Relaxed structures from a DFT study of Co on Ti's site in Pb2ZrTiO6 (R3m)

They can include metastable forms and reference structures, such as a clean host or a free molecule. Learned potentials proposed many of the starting structures, and made any amorphous part.

A periodic cell (CoO36Pb12Ti5Zr6, charge -1), relaxed in r2SCAN with forces of up to 0.19 eV/Å left:
60
Lattice="5.7339 -6.621 -4.7477 -2.867 8.2762 -4.7477 5.7339 6.621 4.7477" pbc="T T T"
O 4.211 2.427 -7.557
Pb 2.87 4.821 -7.149
Co 2.867 1.654 -6.382
O 5.736 -1.653 -5.304
O 4.282 0.827 -5.311
O 2.87 3.293 -5.314
O 1.42 5.78 -5.294
O 4.315 5.778 -5.296
O 7.185 5.832 -5.298
Pb 2.876 -1.404 -4.859
Pb 5.553 3.2 -4.847
Pb 0.154 3.256 -4.823
Zr 5.74 -0.021 -3.87
Zr 8.6 4.922 -3.88
Zr 2.868 4.989 -3.861
O 4.192 -0.845 -2.853
O 7.277 -0.833 -2.857
O 5.728 1.749 -2.876
O 1.373 4.045 -2.859
O 4.35 4.027 -2.861
O 2.872 6.724 -2.862
O 1.509 9.05 -2.87
O 4.228 9.057 -2.879
O 7.085 4.096 -2.831
O 8.597 6.723 -2.827
O 7.254 9.044 -2.814
Pb 2.898 1.729 -2.457
Pb 8.603 1.638 -2.426
Pb -0.111 6.69 -2.419
Pb 5.859 6.716 -2.437
Ti 2.88 -1.657 -1.507
Ti 8.603 -1.672 -1.487
Ti -0.008 3.321 -1.505
Ti 5.758 3.33 -1.517
Ti 2.867 8.279 -1.494
O 8.618 -0.007 -0.553
O 7.151 2.441 -0.555
O 10.057 2.449 -0.554
O 5.72 4.962 -0.568
O 7.195 7.437 -0.564
O 1.438 7.466 -0.55
O 4.29 7.456 -0.555
O 2.879 9.95 -0.57
O 2.838 -0.003 -0.543
O 1.42 2.479 -0.548
O 4.302 2.475 -0.547
O 4.278 12.461 -0.546
Pb 5.755 0.046 -0.019
Pb 2.885 4.97 -0.032
Zr 2.862 1.651 0.861
Zr 8.621 1.698 0.872
Zr 5.745 6.635 0.858
O 2.848 3.413 1.88
O 8.593 3.392 1.933
O 4.235 5.736 1.874
O 7.234 5.721 1.876
O 5.72 8.375 1.877
O 4.38 10.724 1.912
Pb 5.777 3.35 2.317
Pb 5.742 6.582 4.68

A periodic cell (CoO36Pb12Ti5Zr6, charge -1, atomic moments summing to 2 μB), relaxed in r2SCAN with forces of up to 0.22 eV/Å left:
60
Lattice="5.7339 -6.621 -4.7477 -2.867 8.2762 -4.7477 5.7339 6.621 4.7477" pbc="T T T"
O 4.226 2.457 -7.622
Pb 2.887 4.801 -7.164
Co 2.874 1.633 -6.347
O 5.757 -1.657 -5.312
O 4.349 0.825 -5.294
O 2.888 3.272 -5.317
O 1.421 5.76 -5.305
O 4.313 5.761 -5.309
O 7.184 5.846 -5.287
Pb 2.867 -1.461 -4.817
Pb 5.59 3.198 -4.838
Pb 0.097 3.268 -4.805
Zr 5.738 -0.025 -3.863
Zr 8.593 4.943 -3.87
Zr 2.868 4.981 -3.876
O 4.195 -0.866 -2.863
O 7.28 -0.855 -2.862
O 5.754 1.743 -2.872
O 1.375 4.039 -2.871
O 4.354 4.018 -2.876
O 2.877 6.71 -2.868
O 1.521 9.043 -2.865
O 4.223 9.047 -2.874
O 7.232 9.062 -2.871
O 7.079 4.112 -2.828
O 8.602 6.724 -2.796
Pb 2.899 1.724 -2.467
Pb 8.594 1.622 -2.441
Pb -0.074 6.666 -2.409
Pb 5.823 6.729 -2.411
Ti 2.884 -1.652 -1.497
Ti 8.603 -1.664 -1.494
Ti -0.007 3.314 -1.504
Ti 5.756 3.338 -1.521
Ti 2.864 8.287 -1.491
O 2.877 -0.004 -0.559
O 8.577 0.004 -0.567
O 1.431 2.478 -0.565
O 4.299 2.472 -0.575
O 7.147 2.461 -0.561
O 10.041 2.478 -0.554
O 5.696 4.955 -0.553
O 4.285 7.459 -0.552
O 2.881 9.954 -0.558
O 7.141 7.43 -0.541
O 1.454 7.455 -0.546
O 4.281 12.466 -0.534
Pb 0.012 0.008 -0.03
Pb 5.758 0.02 -0.029
Pb 2.879 4.979 -0.039
Zr 2.897 1.658 0.851
Zr 8.594 1.706 0.864
Zr 5.74 6.638 0.87
O 2.871 3.413 1.875
O 8.557 3.408 1.915
O 4.218 5.744 1.886
O 7.227 5.73 1.89
O 5.689 8.383 1.884
O 4.391 10.745 1.9
Pb 5.781 3.369 2.336

A periodic cell (CoO36Pb12Ti5Zr6, charge -1, atomic moments summing to 3.9 μB), relaxed in r2SCAN with forces of up to 0.18 eV/Å left:
60
Lattice="5.7339 -6.621 -4.7477 -2.867 8.2762 -4.7477 5.7339 6.621 4.7477" pbc="T T T"
O 4.274 2.382 -7.625
Co 2.866 1.748 -6.248
O 5.782 -1.687 -5.301
O 4.295 0.708 -5.279
O 2.882 3.306 -5.321
O 1.44 5.772 -5.298
O 4.308 5.757 -5.309
O 7.168 5.79 -5.303
Pb 2.844 -1.367 -4.882
Pb 5.694 3.308 -4.775
Pb 0.009 3.351 -4.791
Zr 5.729 -0.004 -3.882
Zr 8.591 4.944 -3.885
Zr 2.865 5.014 -3.859
O 4.223 -0.932 -2.856
O 7.224 -0.918 -2.855
O 5.752 1.734 -2.88
O 1.397 4.014 -2.875
O 4.342 4.003 -2.878
O 7.068 4.074 -2.861
O 2.885 6.727 -2.852
O 8.628 6.684 -2.862
O 4.234 9.046 -2.889
O 7.181 8.972 -2.884
O 1.535 9.053 -2.862
Pb 2.866 1.791 -2.466
Pb 5.78 -3.234 -2.425
Pb 8.586 1.629 -2.423
Pb -0.177 6.723 -2.444
Pb 5.856 6.832 -2.448
Ti 8.627 -1.662 -1.501
Ti 2.886 -1.632 -1.51
Ti -0.003 3.315 -1.498
Ti 5.738 3.345 -1.497
Ti 2.862 8.265 -1.501
O 8.563 -0.016 -0.574
O 7.138 2.434 -0.571
O 10.057 2.444 -0.561
O 1.439 2.464 -0.57
O 4.297 2.454 -0.583
O 4.306 7.461 -0.559
O 2.902 9.934 -0.567
O 2.87 -0.02 -0.549
O 5.692 4.917 -0.518
O 7.174 7.323 -0.528
O 1.461 7.46 -0.524
O 4.311 12.407 -0.532
Pb 0.024 0.026 0.011
Pb 5.779 0.057 -0.037
Pb 2.85 4.969 -0.042
Zr 2.899 1.657 0.865
Zr 8.615 1.734 0.86
Zr 5.725 6.633 0.875
O 2.833 3.407 1.868
O 4.178 5.75 1.883
O 7.223 5.711 1.904
O 5.702 8.375 1.873
O 4.402 10.726 1.888
O 8.543 3.37 1.96
Pb 5.859 3.351 2.302

A periodic cell (CoO36Pb12Ti5Zr6, charge +1, atomic moments summing to 1.9 μB), relaxed in r2SCAN with forces of up to 0.19 eV/Å left:
60
Lattice="5.7339 -6.621 -4.7477 -2.867 8.2762 -4.7477 5.7339 6.621 4.7477" pbc="T T T"
O 4.116 2.485 -7.552
Pb 2.896 4.877 -7.184
Co 2.819 1.674 -6.37
O 4.026 0.958 -5.383
O 2.701 3.291 -5.358
O 5.677 -1.594 -5.324
O 4.32 5.742 -5.3
O 1.423 5.805 -5.312
O 7.171 5.79 -5.286
Pb 0.181 3.249 -4.863
Pb 2.936 -1.647 -4.766
Pb 5.831 3.312 -4.788
Zr 2.912 4.958 -3.886
Zr 5.841 -0.049 -3.83
Zr 8.661 4.967 -3.847
O 4.193 -0.808 -2.888
O 5.677 1.743 -2.88
O 7.065 4.089 -2.874
O 1.306 4.151 -2.875
O 2.75 6.693 -2.853
O 1.506 9.063 -2.879
O 7.279 -0.856 -2.81
O 4.339 4.045 -2.829
O 8.5 6.777 -2.837
O 4.225 9.025 -2.836
O 7.254 9.043 -2.789
Pb 2.975 1.656 -2.462
Pb 0.214 6.543 -2.495
Pb 5.837 6.646 -2.467
Pb 8.728 1.681 -2.438
Ti 2.881 -1.652 -1.501
Ti 8.63 -1.671 -1.477
Ti 0.02 3.318 -1.508
Ti 5.757 3.303 -1.512
Ti 2.886 8.295 -1.477
O 2.834 0.011 -0.553
O 5.711 4.955 -0.561
O 1.346 7.506 -0.574
O 7.105 7.542 -0.626
O 8.656 -0.018 -0.525
O 7.155 2.445 -0.541
O 1.433 2.523 -0.545
O 4.295 2.472 -0.54
O 10.058 2.473 -0.527
O 4.237 7.424 -0.532
O 2.807 9.944 -0.538
O 4.278 12.458 -0.543
Pb 3.01 4.897 -0.061
Pb 5.721 0.045 -0.021
Zr 2.839 1.643 0.893
Zr 8.598 1.649 0.862
Zr 5.767 6.626 0.876
O 2.893 3.414 1.88
O 8.614 3.407 1.876
O 4.256 5.743 1.898
O 7.25 5.726 1.874
O 5.726 8.381 1.891
O 4.328 10.688 1.958
Pb 5.739 3.33 2.311
Pb 5.756 6.585 4.652

A periodic cell (CoO36Pb12Ti5Zr6, charge +1, atomic moments summing to 3.8 μB), relaxed in r2SCAN with forces of up to 0.23 eV/Å left:
60
Lattice="5.7339 -6.621 -4.7477 -2.867 8.2762 -4.7477 5.7339 6.621 4.7477" pbc="T T T"
O 4.181 2.427 -7.59
Pb 2.947 4.886 -7.159
Co 2.816 1.674 -6.309
O 4.063 0.917 -5.381
O 5.635 -1.579 -5.324
O 2.893 3.364 -5.312
O 7.17 5.74 -5.332
O 1.43 5.825 -5.313
O 4.32 5.825 -5.258
Pb 2.955 -1.651 -4.792
Pb 5.66 3.308 -4.799
Zr 8.582 4.942 -3.879
Zr 2.865 4.964 -3.868
Zr 5.857 -0.048 -3.844
O 4.174 -0.783 -2.907
O 5.556 1.742 -2.889
O 7.071 3.994 -2.876
O 1.273 4.167 -2.852
O 2.755 6.725 -2.851
O 8.499 6.712 -2.919
O 4.269 8.979 -2.863
O 1.536 9.087 -2.875
O 7.27 -0.85 -2.798
O 4.364 4.127 -2.829
O 7.296 9.065 -2.734
Pb 3.048 1.566 -2.491
Pb 0.11 6.603 -2.49
Pb 8.763 1.731 -2.439
Pb 5.749 6.656 -2.449
Ti 2.883 -1.67 -1.508
Ti 8.624 -1.658 -1.474
Ti 0.048 3.321 -1.489
Ti 5.774 3.311 -1.506
Ti 2.87 8.288 -1.495
O 2.856 0.021 -0.568
O 5.744 4.968 -0.57
O 1.34 7.524 -0.568
O 7.158 7.504 -0.603
O 2.925 9.932 -0.582
O 8.72 -0.02 -0.509
O 7.139 2.428 -0.528
O 1.399 2.547 -0.508
O 4.274 2.528 -0.539
O 10.027 2.517 -0.528
O 4.266 7.424 -0.548
O 4.306 12.442 -0.541
Pb 3.005 4.884 -0.068
Pb 5.762 0.013 -0.035
Pb 5.73 9.938 -0.038
Zr 2.869 1.648 0.872
Zr 8.623 1.655 0.867
Zr 5.753 6.612 0.887
O 2.819 3.406 1.89
O 8.617 3.41 1.882
O 4.258 5.692 1.876
O 7.238 5.723 1.883
O 5.682 8.374 1.903
O 4.321 10.646 1.882
Pb 5.746 3.334 2.294
Pb 5.799 6.537 4.686

A periodic cell (CoO36Pb12Ti5Zr6, charge +3), relaxed in r2SCAN with forces of up to 0.15 eV/Å left:
60
Lattice="5.7339 -6.621 -4.7477 -2.867 8.2762 -4.7477 5.7339 6.621 4.7477" pbc="T T T"
O 4.231 2.31 -7.582
Pb 3.02 4.91 -7.151
Co 2.903 1.644 -6.375
O 5.722 -1.572 -5.373
O 4.273 0.903 -5.388
O 3.104 3.192 -5.374
O 1.514 5.739 -5.378
O 7.291 5.88 -5.357
O 4.431 5.63 -5.216
Pb 2.859 -1.518 -4.778
Pb 5.328 3.106 -4.625
Zr 8.56 4.962 -3.904
Zr 5.799 -0.087 -3.831
Zr 2.805 5.076 -3.815
O 6.894 3.957 -3.148
O 4.171 -0.89 -2.923
O 1.255 4.105 -2.926
O 4.246 9.01 -2.929
O 1.537 9.065 -2.86
O 7.192 -0.945 -2.76
O 5.541 1.693 -2.836
O 4.234 3.982 -2.826
O 8.496 6.687 -2.776
O 7.286 9.046 -2.767
O 2.773 6.704 -2.743
Pb 2.853 1.619 -2.479
Pb 8.704 1.732 -2.471
Pb -0.01 6.751 -2.4
Pb 5.859 6.846 -2.42
Ti 2.909 -1.665 -1.488
Ti 8.652 -1.671 -1.46
Ti 0.022 3.325 -1.502
Ti 5.72 3.322 -1.487
Ti 2.864 8.339 -1.49
O 5.79 5.008 -0.651
O 2.916 0.009 -0.578
O 7.164 2.46 -0.616
O 4.336 7.523 -0.572
O 3.029 10.001 -0.622
O 8.653 -0.03 -0.534
O 1.437 2.543 -0.543
O 4.33 2.53 -0.471
O 10.046 2.498 -0.541
O 7.284 7.51 -0.549
O 1.336 7.677 -0.497
O 4.374 12.45 -0.46
Pb 5.795 0.158 -0.077
Pb 2.923 4.845 -0.033
Pb 5.655 9.942 -0.029
Zr 2.877 1.625 0.883
Zr 8.676 1.69 0.871
Zr 5.721 6.633 0.869
O 4.208 5.735 1.84
O 2.831 3.379 1.897
O 8.513 3.396 1.91
O 7.205 5.729 1.914
O 5.697 8.364 1.917
O 4.268 10.627 1.894
Pb 5.841 3.356 2.271
Pb 5.737 6.549 4.638

A periodic cell (CoO36Pb12Ti5Zr6, charge +3, atomic moments summing to 1.9 μB), relaxed in r2SCAN with forces of up to 0.22 eV/Å left:
60
Lattice="5.7339 -6.621 -4.7477 -2.867 8.2762 -4.7477 5.7339 6.621 4.7477" pbc="T T T"
O 4.207 2.308 -7.591
Co 2.897 1.645 -6.359
O 4.258 0.894 -5.388
O 3.111 3.188 -5.419
O 1.496 5.752 -5.358
O 5.744 -1.591 -5.349
O 7.268 5.874 -5.334
O 4.409 5.634 -5.227
Pb 2.874 -1.558 -4.78
Pb 5.4 3.114 -4.621
Zr 8.564 4.969 -3.894
Zr 5.803 -0.084 -3.838
Zr 2.809 5.065 -3.818
O 6.944 3.952 -3.078
O 4.182 -0.898 -2.925
O 1.279 4.095 -2.911
O 4.244 9.017 -2.913
O 1.539 9.059 -2.861
O 7.193 -0.941 -2.762
O 5.544 1.694 -2.836
O 4.26 3.985 -2.843
O 2.809 6.701 -2.751
O 8.525 6.729 -2.799
O 7.285 9.041 -2.769
Pb 2.865 1.609 -2.483
Pb 8.699 1.736 -2.461
Pb 5.754 6.816 -2.475
Pb 5.865 -3.327 -2.431
Pb -0.002 6.709 -2.432
Ti 2.903 -1.667 -1.49
Ti 8.645 -1.678 -1.455
Ti 0.028 3.321 -1.507
Ti 5.722 3.328 -1.479
Ti 2.867 8.35 -1.482
O 2.909 0.023 -0.587
O 7.154 2.458 -0.589
O 5.777 5.007 -0.635
O 4.339 7.526 -0.568
O 7.334 7.535 -0.587
O 3.003 10.013 -0.609
O 8.641 -0.04 -0.517
O 1.439 2.521 -0.547
O 4.311 2.536 -0.473
O 10.044 2.498 -0.536
O 1.346 7.678 -0.485
O 4.355 12.468 -0.474
Pb 5.801 0.153 -0.069
Pb 2.916 4.841 -0.039
Pb 5.65 9.962 -0.042
Zr 2.882 1.623 0.885
Zr 8.67 1.688 0.879
Zr 5.694 6.619 0.88
O 2.816 3.375 1.901
O 8.513 3.405 1.907
O 4.202 5.722 1.853
O 7.216 5.751 1.892
O 5.694 8.356 1.911
O 4.28 10.645 1.9
Pb 5.833 3.358 2.269
Pb 5.74 6.557 4.642

A periodic cell (CoO36Pb12Ti5Zr6, charge +3, atomic moments summing to 3.7 μB), relaxed in r2SCAN with forces of up to 0.15 eV/Å left:
60
Lattice="5.7339 -6.621 -4.7477 -2.867 8.2762 -4.7477 5.7339 6.621 4.7477" pbc="T T T"
O 4.276 2.204 -7.574
O 1.655 2.598 -7.546
Co 2.861 1.652 -6.373
O 4.075 0.676 -5.386
O 3.108 3.186 -5.403
O 5.924 -1.618 -5.33
O 1.33 5.592 -5.307
O 7.053 5.642 -5.273
O 4.199 5.9 -5.302
Pb 2.88 -1.569 -4.779
Pb 0.056 3.276 -4.834
Pb 5.675 3.273 -4.811
Zr 8.601 4.942 -3.879
Zr 5.792 -0.027 -3.844
Zr 2.866 5.036 -3.826
O 4.331 -1.088 -2.877
O 1.634 -0.682 -2.884
O 5.477 1.745 -2.881
O 1.472 3.87 -2.893
O 4.465 4.246 -2.852
O -1.234 4.301 -2.864
O 4.327 8.881 -2.869
O 7.346 -0.683 -2.831
O 7.186 3.902 -2.845
O 2.617 6.718 -2.815
O 8.358 6.777 -2.833
O 1.623 9.247 -2.841
Pb 2.888 1.678 -2.488
Pb 8.618 1.666 -2.454
Pb 5.776 -3.343 -2.406
Pb -0.048 6.623 -2.434
Pb 5.773 6.702 -2.444
Ti 2.881 -1.658 -1.484
Ti 8.616 -1.668 -1.462
Ti 0.008 3.311 -1.501
Ti 5.749 3.333 -1.503
Ti 2.864 8.291 -1.472
O 5.952 4.966 -0.555
O 7.146 7.679 -0.627
O 3.039 -0.007 -0.547
O 8.8 -0.022 -0.525
O 1.326 2.344 -0.541
O 7.057 2.297 -0.539
O 4.215 2.639 -0.517
O 9.951 2.671 -0.535
O 4.229 7.326 -0.55
O 1.33 7.667 -0.523
O 3.091 9.954 -0.54
O 4.197 12.635 -0.532
Pb 5.766 0.077 -0.064
Pb 2.878 4.924 -0.07
Zr 2.887 1.643 0.867
Zr 8.623 1.672 0.874
Zr 5.703 6.6 0.897
O 2.588 3.403 1.878
O 8.358 3.414 1.884
O 4.321 5.552 1.895
O 5.519 8.372 1.888
Pb 5.778 3.297 2.282
Pb 5.78 6.6 4.651

A periodic cell (CoO36Pb12Ti5Zr6, charge -3, atomic moments summing to 2.1 μB), relaxed in r2SCAN with forces of up to 0.11 eV/Å left:
60
Lattice="5.7339 -6.621 -4.7477 -2.867 8.2762 -4.7477 5.7339 6.621 4.7477" pbc="T T T"
O 4.215 2.495 -7.655
Pb 2.776 4.872 -7.133
Co 2.855 1.67 -6.326
O 5.613 -1.717 -5.251
O 4.394 0.742 -5.255
O 4.404 5.626 -5.265
O 7.237 5.869 -5.324
O 1.539 5.965 -5.281
O 2.641 3.41 -5.248
Pb 3.019 -1.311 -4.967
Pb 0.186 3.188 -4.851
Pb 5.659 3.302 -4.786
Pb 8.543 8.275 -4.728
Zr 5.805 -0.03 -3.869
Zr 8.631 4.903 -3.919
Zr 2.843 4.971 -3.851
O 4.149 -0.757 -2.867
O 5.776 1.727 -2.869
O 1.23 4.205 -2.856
O 6.954 4.191 -2.903
O 8.63 6.615 -2.857
O 2.991 6.737 -2.866
O 1.435 8.926 -2.88
O 7.096 8.934 -2.927
O 4.138 9.197 -2.861
O 3.052 -3.26 -2.768
O 7.193 -1.066 -2.82
O 4.261 3.939 -2.834
Pb 3.053 1.618 -2.491
Pb 8.791 1.669 -2.47
Pb 5.911 6.734 -2.461
Pb -0.099 6.773 -2.43
Ti 2.846 -1.684 -1.526
Ti 8.581 -1.663 -1.48
Ti 0.033 3.314 -1.517
Ti 5.778 3.327 -1.526
Ti 2.902 8.23 -1.521
O 2.813 0.01 -0.575
O 4.38 2.344 -0.575
O 10.114 2.287 -0.558
O 1.504 2.582 -0.562
O 7.228 2.564 -0.6
O 2.693 9.935 -0.584
O 8.479 -0.046 -0.53
O 5.569 4.909 -0.499
O 1.495 7.325 -0.529
O 7.128 7.291 -0.489
O 4.326 7.515 -0.521
O 4.394 12.304 -0.491
Pb 5.666 -0.021 -0.049
Pb 2.928 4.96 -0.032
Zr 2.853 1.649 0.818
Zr 8.55 1.724 0.837
Zr 5.77 6.562 0.894
O 3.081 3.384 1.866
O 4.119 5.863 1.902
O 5.78 8.353 1.873
O 7.177 5.612 1.956
O 4.222 10.552 1.988
Pb 5.65 3.244 2.295

A periodic cell (CoO36Pb12Ti5Zr6, charge -2, atomic moments summing to 3 μB), relaxed in r2SCAN with forces of up to 0.20 eV/Å left:
60
Lattice="5.7339 -6.621 -4.7477 -2.867 8.2762 -4.7477 5.7339 6.621 4.7477" pbc="T T T"
O 4.286 2.427 -7.643
Pb 3.001 4.807 -7.15
Co 2.848 1.666 -6.307
O 5.873 -1.679 -5.295
O 3.056 3.392 -5.267
O 7.14 5.757 -5.282
O 4.253 5.897 -5.31
O 4.408 0.754 -5.242
O 1.356 5.705 -5.245
Pb 5.481 3.101 -4.888
Pb 0.003 3.385 -4.8
Pb -2.823 8.289 -4.737
Zr 5.696 -0.072 -3.864
Zr 8.533 4.906 -3.911
Zr 2.882 4.995 -3.851
O 7.336 -0.788 -2.866
O 5.756 1.718 -2.879
O 4.452 4.107 -2.867
O -1.229 4.224 -2.9
O 8.689 6.662 -2.897
O 4.318 8.951 -2.901
O 7.186 9.067 -2.935
O 4.231 -0.956 -2.815
O 1.472 3.966 -2.837
O 2.848 6.737 -2.843
O 1.595 9.138 -2.837
O 7.204 3.994 -2.737
Pb 8.369 1.635 -2.506
Pb 2.771 1.724 -2.456
Pb -0.267 6.617 -2.478
Pb 5.797 6.933 -2.466
Ti 2.907 -1.652 -1.492
Ti 8.622 -1.646 -1.492
Ti -0.027 3.306 -1.5
Ti 5.71 3.372 -1.519
Ti 2.828 8.265 -1.497
O 8.616 -0.006 -0.576
O 7.065 2.336 -0.561
O 1.384 2.398 -0.568
O 4.232 2.533 -0.599
O 10 2.568 -0.573
O 4.293 7.383 -0.571
O 4.272 12.465 -0.558
O 2.893 -0.015 -0.534
O 5.804 4.877 -0.451
O 7.139 7.347 -0.511
O 1.506 7.505 -0.465
O 3.042 9.922 -0.55
Pb 2.831 4.991 -0.056
Pb 8.469 5.252 -0.123
Pb 5.831 0.024 -0.038
Zr 8.614 1.762 0.816
Zr 2.938 1.652 0.853
Zr 5.689 6.668 0.871
O 2.705 3.398 1.88
O 8.434 3.414 1.921
O 4.258 5.621 1.889
O 7.239 5.798 1.908
O 5.681 8.401 1.879
Pb 5.85 3.431 2.281

A periodic cell (CoO36Pb12Ti5Zr6, atomic moments summing to 1 μB), relaxed in r2SCAN with forces of up to 0.20 eV/Å left:
60
Lattice="5.7339 -6.621 -4.7477 -2.867 8.2762 -4.7477 5.7339 6.621 4.7477" pbc="T T T"
O 4.194 2.421 -7.548
Pb 2.886 4.855 -7.149
Co 2.873 1.648 -6.373
O 4.231 0.843 -5.351
O 5.72 -1.634 -5.316
O 2.875 3.249 -5.339
O 1.423 5.763 -5.306
O 4.317 5.756 -5.299
O 7.184 5.831 -5.295
Pb 2.872 -1.466 -4.826
Pb 5.615 3.249 -4.826
Pb 0.09 3.294 -4.809
Zr 5.76 -0.026 -3.858
Zr 8.596 4.934 -3.876
Zr 2.864 4.998 -3.857
O 4.194 -0.85 -2.866
O 5.71 1.751 -2.878
O 1.372 4.049 -2.859
O 4.345 4.028 -2.863
O 2.87 6.715 -2.856
O 1.512 9.05 -2.865
O 4.229 9.055 -2.871
O 7.261 -0.846 -2.848
O 7.076 4.096 -2.84
O 8.596 6.752 -2.829
O 7.276 9.032 -2.789
Pb 2.897 1.728 -2.466
Pb 8.62 1.635 -2.425
Pb -0.064 6.662 -2.432
Pb 5.816 6.692 -2.432
Ti 2.881 -1.65 -1.507
Ti 8.61 -1.676 -1.483
Ti -0.004 3.317 -1.501
Ti 5.757 3.324 -1.514
Ti 2.863 8.288 -1.491
O 5.72 4.97 -0.575
O 7.227 7.446 -0.586
O 1.421 7.476 -0.551
O 4.3 7.465 -0.559
O 2.879 9.954 -0.56
O 2.839 -0.008 -0.539
O 8.618 -0.01 -0.548
O 7.152 2.441 -0.549
O 1.417 2.488 -0.538
O 4.296 2.482 -0.537
O 10.055 2.453 -0.547
O 4.282 12.458 -0.546
Pb 5.757 0.053 -0.023
Pb 2.895 4.95 -0.036
Zr 2.871 1.649 0.863
Zr 8.619 1.688 0.875
Zr 5.737 6.635 0.863
O 2.849 3.412 1.881
O 8.584 3.394 1.914
O 4.234 5.745 1.877
O 7.234 5.727 1.875
O 5.715 8.378 1.88
O 4.382 10.73 1.902
Pb 5.791 3.349 2.305
Pb 5.754 6.583 4.65

A periodic cell (CoO36Pb12Ti5Zr6, atomic moments summing to 2.9 μB), relaxed in r2SCAN with forces of up to 0.25 eV/Å left:
60
Lattice="5.7339 -6.621 -4.7477 -2.867 8.2762 -4.7477 5.7339 6.621 4.7477" pbc="T T T"
O 4.292 2.451 -7.671
Pb 2.986 4.859 -7.197
Co 2.798 1.613 -6.278
O 2.984 3.247 -5.354
O 5.663 -1.635 -5.32
O 4.262 0.919 -5.33
O 4.325 5.736 -5.31
O 1.447 5.762 -5.334
O 7.202 5.842 -5.304
Pb 5.52 3.22 -4.873
Zr 5.756 -0.03 -3.869
Zr 2.825 4.995 -3.874
Zr 8.524 4.961 -3.869
O 4.154 -0.839 -2.89
O 5.677 1.746 -2.876
O 1.342 4.049 -2.872
O 4.329 4.036 -2.887
O 2.953 6.703 -2.865
O 1.582 9.059 -2.861
O 7.209 -0.885 -2.84
O 7.071 4.112 -2.788
O 8.691 6.749 -2.811
O 4.283 9.029 -2.847
O 7.311 9.051 -2.766
Pb 2.978 1.741 -2.487
Pb -0.198 6.674 -2.471
Pb 8.694 1.644 -2.428
Pb 5.628 6.654 -2.418
Ti 8.634 -1.674 -1.49
Ti 2.917 -1.631 -1.496
Ti 0.028 3.329 -1.504
Ti 5.78 3.318 -1.518
Ti 2.818 8.302 -1.487
O 2.843 -0.009 -0.556
O 1.414 2.495 -0.553
O 4.295 2.46 -0.599
O 4.276 7.428 -0.556
O 7.167 7.389 -0.553
O 8.548 -0.011 -0.539
O 7.137 2.462 -0.509
O 10.035 2.467 -0.543
O 5.643 4.948 -0.54
O 1.424 7.461 -0.545
O 2.942 9.937 -0.532
O 4.331 12.419 -0.517
Pb 0.15 0.046 -0.054
Pb 2.912 5.011 -0.056
Pb 5.863 0.046 -0.048
Pb 8.596 4.985 -0.037
Pb 5.632 9.978 -0.044
Zr 8.674 1.642 0.895
Zr 2.961 1.685 0.853
Zr 5.737 6.641 0.884
O 2.862 3.43 1.873
O 8.556 3.4 1.882
O 7.174 5.676 1.913
O 4.165 5.791 1.881
O 5.634 8.382 1.89
O 4.359 10.743 1.876
Pb 5.886 3.388 2.311

A periodic cell (CoO36Pb12Ti5Zr6, atomic moments summing to 4.8 μB), relaxed in r2SCAN with forces of up to 0.18 eV/Å left:
60
Lattice="5.7339 -6.621 -4.7477 -2.867 8.2762 -4.7477 5.7339 6.621 4.7477" pbc="T T T"
O 4.258 2.467 -7.621
Co 2.816 1.66 -6.199
O 5.646 -1.645 -5.317
O 4.311 0.876 -5.321
O 2.941 3.309 -5.318
O 1.453 5.799 -5.314
O 4.337 5.761 -5.289
O 7.2 5.833 -5.316
Pb 2.906 -1.653 -4.781
Pb 5.576 3.253 -4.809
Pb -2.782 8.281 -4.742
Zr 5.756 -0.023 -3.876
Zr 2.811 4.995 -3.865
Zr 8.527 4.952 -3.886
O 4.162 -0.843 -2.882
O 5.648 1.737 -2.861
O 1.335 4.072 -2.851
O 4.331 4.053 -2.882
O 8.739 6.707 -2.871
O 1.56 9.032 -2.854
O 4.267 9.054 -2.869
O 7.205 -0.918 -2.842
O 7.053 4.064 -2.846
O 2.999 6.716 -2.847
O 7.29 9.029 -2.849
Pb -0.24 6.639 -2.477
Pb 5.588 6.68 -2.452
Pb 5.881 -3.382 -2.449
Pb 2.967 1.71 -2.446
Pb 8.698 1.651 -2.443
Ti 8.626 -1.67 -1.492
Ti 2.916 -1.638 -1.497
Ti 0.028 3.318 -1.506
Ti 5.766 3.327 -1.508
Ti 2.817 8.287 -1.493
O 2.836 -0.004 -0.552
O 8.553 0.001 -0.563
O 4.283 2.48 -0.573
O 10.012 2.494 -0.574
O 5.667 4.974 -0.567
O 4.328 7.472 -0.568
O 2.938 9.936 -0.56
O 1.409 2.507 -0.534
O 7.124 2.475 -0.528
O 7.209 7.441 -0.542
O 1.476 7.45 -0.502
O 4.348 12.379 -0.55
Pb 5.844 0.052 -0.057
Pb 5.623 9.968 -0.055
Pb 2.897 4.973 -0.049
Zr 2.936 1.657 0.875
Zr 8.668 1.65 0.876
Zr 5.731 6.623 0.888
O 2.838 3.415 1.884
O 8.57 3.41 1.868
O 7.191 5.687 1.899
O 4.165 5.785 1.862
O 5.656 8.376 1.888
O 4.36 10.718 1.856
Pb 5.896 3.361 2.297
